Simulation summary

C12H8Br2CuN4 (space group P-1, no. 2) / rVV10 / maximum local spin moment 0.497 μ_B
TlMnF3 (space group Pm-3m), +1% uniaxial strain along [001] / LDA+U (remark: doubtful) / CBM effective mass 0.45 m_e
In3GaAs2Sb2 (space group Pmm2, no. 25) / N12 (remark: without LO-TO splitting) / ω_max(Γ) 222 cm⁻¹
ferberite (FeWO4) (space group P2/c, no. 13), biaxially strained by +2.25% in the (001) plane / hybrid DFT (HSE06) / maximum local spin moment 3.687 μ_B; vs lab value: FeWO4 (P2/c): ordered moment = 4.75 μB (for Fe, at 30 K, by neutron diffraction, on a powder)
Ba3As2Sb (space group P-62m, no. 189) / DFT (r2SCAN) / mean atomic volume 38.9 Å³/atom
Ti3VC4 (space group Cmmm, no. 65) / AM05 (remark: doubtful: it includes the strain energy of another functional's geometry) / ΔH_f -0.78 eV/atom
B-Ta2O5 (space group C2/c, no. 15) / hybrid DFT (HSE06) / mean atomic volume 12.0 Å³/atom; vs lab value: Ta2O5 (Pmmm): volume = 12.73 Å³/atom (diffraction)
AuZnGa2 (space group Cmcm) / r2SCAN+SOC / mean atomic volume 17.3 Å³/atom
IrCoZn6 (space group Pmm2, no. 25) / HISS / computed E_gap 0.00 eV
Nb6NiCu (space group Pm-3, no. 200) / SevenNet-l3i5 (machine-learned potential) / bulk modulus K 176 GPa
Ga2Al2PSb3 (space group P1, no. 1), P1 atomic arrangement with 50% mixed pairs / hybrid DFT (HSE06) / unit-cell edge length a 5.979 Å / length of lattice vector b 5.979 Å / length of lattice vector c 7.308 Å / density ρ 4.595 g/cm³ / average nearest-neighbor distance ⟨d_NN⟩ 2.495 Å
Rb2Ag2HfSe4 (space group C222, no. 21) / DFT (PBEsol) / ΔH_f -0.96 eV/atom